According to DFT (PBE), tetragonal La2CoO4 [I4/mmm] (-1% uniaxial strain along [100]) has a D(E) averaged from about 0.2 eV below to about 0.2 eV above E_F of 0.450 states/eV per atom, a spin polarisation near the Fermi level of -66.25 % and a maximum local spin moment of 1.754 μ_B. When unstrained La2CoO4 (phase not stated) is measured, the ordered moment is 2.9 μB (single crystal, for Co, same in both magnetic phases, not corrected for zero-point reduction, neutron diffraction).
At the WC level, Heusler Ni2MnSn shows a net spin moment of 0.98 Bohr magnetons per atom. As measured, it has a saturation moment per atom of 1.002 μB (low-temperature magnetization).
At the DFT (PBE) level, Pb4SSeTe2 [P2/m] shows an a of 7.764 Å, a unit cell dimension b of 4.482 Å, a unit-cell parameter c of 7.765 Å, a mass per unit volume of 7.793 g/cm³, an avg. NN distance r_NN of 3.115 Å and a conventional-cell β of 109.5 deg.
At the PET-OMat-S+D3(BJ) (machine-learned potential) level, Ba2SrTi3O9 [P4mm] shows a mean atomic volume of 12.7 A^3/atom.